Formula	Space group	Case	Method	Remark	Result	lab value
zinc blende SiC(110) surface	-	20.0 Å thick hydrogen-passivated film	AM05	-	ionization potential 4.9 eV	-
rock salt AgCl(001) surface	Fm3̄m	t_film = 16.3 Å	SevenNet-l3i5 (machine-learned potential)	-	E_surf 0.1 J/m2	-
ordered Ge₀.₅Si₀.₅O₂	C222₁	neutral Si on the Ge site, 24-atom supercell, elemental reference states	DFT-PBE	doubtful: it includes the strain energy of another functional's geometry	E_f -3.5 eV	-
δ-WN(112̄0) surface	-	t_film = 7.1 Å	DFT-PBE	doubtful: it includes the strain energy of another functional's geometry	E_surf 1.8 J/m2	-
ordered Sn₀.₅Si₀.₅O₂(010) surface	Cmmm	t_film = 9.8 Å	HSE06@PBE	-	conduction band minimum below the vacuum level 5.4 eV	-
CoNi₂Si₆(101̄0) surface	P3̄m1	t_film = 6.6 Å	vdW-DF	-	theoretical electronic band gap 0.0 eV	-
Hf₄CN(100) surface	Cmmm	t_film = 7.6 Å	DFT-PBEsol	-	N(E) within ~0.2 eV of EF 0.834 states/eV per atom	-
In₂Ga₃AlSb₆	P3m1	-	DFT (LDA)	-	cell parameter a 4.374 Å; c-axis lattice parameter 21.42 Å	-
SnSSe	Cm	sheet, 2 layers	DFT-HSE06	-	theoretical electronic band gap 1.5 eV	SnSSe (alloy, P-3m1): band gap 1.59 eV (nanostructure, diffuse reflectance)
In	Im3̄m	-	MS2	-	atomic volume 25 Å³/atom	In (I4/mmm): volume 26.02 Å³/atom (diffraction)
ordered Sn₀.₂₅Ge₀.₇₅(112̄0) surface	R3m	8.3 Å thick hydrogen-passivated film	PBE+D3(BJ)	-	ionization potential 4.3 eV	-
α-cristobalite SiO2	P41212	(100) surface, 5.0 Å film	DFT-HSE06	-	conduction band minimum below the vacuum level 2.3 eV	SiO2 (amorphous): electron affinity 0.9 eV (298 K)
Hf₂TiNb₃N₆	P3m1	Se on the N site (site 1 of 6), substituted fraction x = 1/24	DFT-PBE	-	N(E) within ~0.4 eV of EF 0.339 states/eV per atom	-
Sr₂CuO₄	I4/mmm	-	DFT-PBEsol	-	enthalpy of formation -1.9 eV per atom	-
Ti₃WCN	Imm2	-	DFT-r2SCAN	-	N(E) within ~0.4 eV of EF 0.458 states/eV per atom	-
LaBi3	Pm-3m	-	DFT-PBEsol	-	atomic volume 30 Å³/atom	-
MoAsBr	-	Se on the Br site in a sheet, substituted fraction x = 1/12	DFT-PBEsol	doubtful: the moment doesn't fit the electron count, so bands are partly filled on this k-mesh	net spin magnetisation per cell 0.544 μB; max. atomic spin moment ms 0.049 μB	-
KCd4P3	R-3m	neutral P vacancy (4-fold site), under -3% of biaxial strain in the (0001) plane, 32-atom cell	DFT-HSE06	doubtful	net spin magnetisation per cell 0.500 μB; max. atomic spin moment ms 0.028 μB	-
BiSb3Se6	-	Ti substituting for Sb (site 1 of 3) in a sheet, 1 in 6	DFT-PBEsol	-	substitutional energy -1.8 eV	-
In₃AuSn(010) surface	Cm	t_film = 5.2 Å	WC	-	work function φ 4.2 eV	-
Cs₂Al₂As₂O₇	C2	N on the O site (site 2 of 3), substituted fraction x = 1/14	DFT-r2SCAN	-	cell parameter a 11.51 Å; unit-cell parameter b 8.961 Å; c-axis lattice parameter 5.492 Å; mean distance between the dopant and its 2 nearest neighbours 1.834 Å; atomic volume change ΔΩ/Ω0 1.354 %	-
Sr₂Hf₇O₁₆	R3̄	Nb on the Hf site (6-fold site), substituted fraction x = 1/7	DFT-PBE	-	cell parameter a 6.396 Å; c-axis lattice parameter 26.67 Å; mean distance between the dopant and its 6 nearest neighbours 2.074 Å; atomic volume change ΔΩ/Ω0 -0.619 %	-
Cd₆TeSSe₄	Cm	-	MACE-MPA-0 (machine-learned potential)	-	modulus of rigidity (Hill average) 13.57 GPa; aggregate Young's modulus Y (VRH) 36.55 GPa; highest phonon frequency at q = 0 for the cell used in the calculation 242.7 cm-1; excess enthalpy over a mechanical mixture of Cmc21 Cd₃SSe₂ and Cmc21 Cd₃TeSe₂ 1.939 meV/atom; Poisson's ratio (Hill) 0.346; polycrystalline P-wave velocity 3.333 km/s	-
TaNb₂N₃(101̄0) surface	R32	t_film = 8.8 Å	RPBE	-	work function φ 4.0 eV	-